Calculated properties

tetragonal CuZr2; PBE (remark: without LO-TO splitting); highest zone-center phonon frequency: 209 cm-1
eta-MgZn2 in P6_3/mmc; PBEsol; lattice constant a: 5.130 Å; lattice constant c: 8.316 Å; density: 5.434 g/cm³; mean distance to the nearest neighbour: 2.679 Å; vs lab value: a = 5.221, c = 8.567 Å (MgZn2 type (C14)); MgZn2 (η', distorted Ni2In (B8_2) type, P21/m): density 4.34 g/cm³ (density from lattice constants, precipitate in Al-Zn-Mg alloy, electron diffraction)
Ni3AuO4 in P42mc; PBE+U; lattice constant a: 5.672 Å; lattice constant c: 5.699 Å
In2GaAlO6 in P-6m2, biaxially strained by +2% in the (0001) plane; HSE06; calculated smallest direct gap: 3.374 eV
HfGa2-type TiAl2, P = 4 GPa; PBE; density of states within about 0.4 eV of the Fermi level: 0.447 states/eV per atom
La4MgOS6 in P6_3mc, [0001] axis strained by +3%, remaining dimensions unchanged; PBE0; calculated smallest direct gap: 4.633 eV
CuZnSn2O6 in R3, at 8 GPa; HSE06; net magnetic moment: 0.1 μB/atom
Cd4Ca4As3PCl4 in P-6m2, -0.5% biaxial strain in the (0001) plane; PBE; energy relative to the unstrained cell: 0.651 meV/atom; mean in-plane stress, positive in tension: -0.565 GPa
wurtzite SiGe in P63mc; HSEsol; calculated smallest direct gap: 1.054 eV
VMoC in P3m1, biaxially strained by -1% in the (11-20) plane; PBE; volume: 12 Å³/atom
post-perovskite NaCoF3; PBEsol; volume: 11 Å³/atom; vs lab value: NaCoF3 (Pnma): volume 11.83 Å³/atom (293 K, diffraction)
CoPtNi2 in R-3m; EAM (force field); shear modulus (Hill average): 59.50 GPa; Young's modulus (Hill average): 161.0 GPa; elastic constant C11: 282.6 GPa; elastic constant C12: 147.6 GPa; elastic constant C13: 124.2 GPa; elastic constant C33: 286.8 GPa
Mg2SnGeO6 in R3; rigid-ion Morse (force field); volume: 11 Å³/atom
BaSr2Ti3O9 in P-3m1, biaxially strained by +2.25% in the (0001) plane; PBEsol (remark: doubtful: the result may have an error that comes from the set-up or the analysis); hole mass (harmonic mean over directions): 1.200 m_e
cubic BaZrO3 in Pm-3m, starting from the Amm2 structure; PBEsol; energy relative to the Pm-3m structure: 0.01 meV/atom; Poisson's ratio (Hill average): 0.247; longitudinal speed of sound in a polycrystal: 6.875 km/s; transverse speed of sound in a polycrystal: 3.983 km/s; elastic Debye temperature: 537.0 K; vs lab value: Poisson's ratio 0.237 (polycrystal, 96% dense, 298 K), Debye temperature 544 K (from elastic constants, ultrasonic pulse echo)
HfTe2 in P-3m1; PBE+D3(BJ) (remark: without LO-TO splitting); highest zone-center phonon frequency: 185 cm-1
Cu2In2S3Se in C2; PBEsol; mean distance from the In site to its 4 nearest neighbours: 2.517 Å
LaIrGe3 in I4mm; r2SCAN; lowest optical phonon at the zone centre (negative if imaginary): 92.88 cm⁻¹
MgZnO2 in R-3m, biaxially strained by -1.6% in the (0001) plane; PET-OMAD-S (machine-learned potential); volume: 9 Å³/atom
PbBi in P4/mmm, -2% biaxial strain in the (110) plane; PBE; density: 10.75 g/cm³
InGaAs2 in P3m1, (11-20)-plane biaxial strain: +1.5%, cell clamped out of plane; r2SCAN; calculated band gap: 0.0 eV; vs lab value: Ga0.5In0.5As (alloy): band gap 0.8 eV (polycrystal, 100 K, direct, n = 5e16 to 2.5e18 cm-3, photoconductivity)
cubic ZrO2 in Fm-3m, P = 3 GPa; MACE-MPA-0 (machine-learned potential); volume: 11 Å³/atom; vs lab value: ZrO2 (Fm-3m) at ambient pressure: volume 11.34 Å³/atom (diffraction)
TiNb2TaC4 in P2/m; PET-OMat-S (machine-learned potential); formation energy: -0.7 eV/atom
In3GaP4 in R3m; PBE; density: 4.459 g/cm³; mean distance to the nearest neighbour: 2.503 Å; lattice constant a: 4.135 Å; lattice constant c: 40.59 Å; mean distance from the P site to its 4 nearest neighbours: 2.535 Å
BaSrCr2O6 in Fm-3m, +3% biaxial strain in the (001) plane, other dimensions held; vdW-DF2; calculated band gap: 0.0 eV
Pd2ZnBi in Fm-3m, on the lattice of Pd2AgBi; PBE; elastic constant C44: 17.22 GPa; Poisson's ratio (Hill average): 0.425; longitudinal speed of sound in a polycrystal: 3.252 km/s; transverse speed of sound in a polycrystal: 1.174 km/s; elastic Debye temperature: 149.0 K
AgCd2AlTe4 in P1; r2SCAN; calculated band gap: 0.6 eV
W2SnS6 in P3m1, +6.75% shear strain between [1-100] and [11-20]; LDA; density of states within about 0.2 eV of the Fermi level: 0.153 states/eV per atom; energy relative to the unstrained cell: 18.19 meV/atom; shear stress: 4.729 GPa
Hf2TaCN2 in Pm, in the unit cell of Hf2ZrCN2; PBEsol; density of states within about 0.4 eV of the Fermi level: 0.291 states/eV per atom
Ba4Cu2O3Se3 in Cm; r2SCAN+D4; volume: 23 Å³/atom
SnSiO4 in Pmn2_1, biaxially strained by +0.75% in the (100) plane; rigid-ion Morse (force field); energy relative to the unstrained cell: 1.625 meV/atom; mean in-plane stress, positive in tension: 3.404 GPa
LiFe5O4F8 in Cmmm; PBE+U; lattice constant a: 6.413 Å; lattice constant b: 6.864 Å; lattice constant c: 9.154 Å